First-principles data

At the DFT (PBEsol) level, orthorhombic Si2GeC in I212121 shows a cell volume per atom of 15 Å3/atom.
At the DFT (PBEsol) level, TaNbC2 in P-6m2 shows a cell volume per atom of 13 Å3/atom.
At the rigid-ion Morse (force field) level, tetragonal Ba3GeO5 in I4/mcm shows a cell volume per atom of 18 Å3/atom.
Experimentally, Bi (R-3m) has a volume of 34.99 Å³/atom (4 K, diffraction). At the DFT (PBE) level, rhombohedral Bi shows a cell volume per atom of 37 Å3/atom.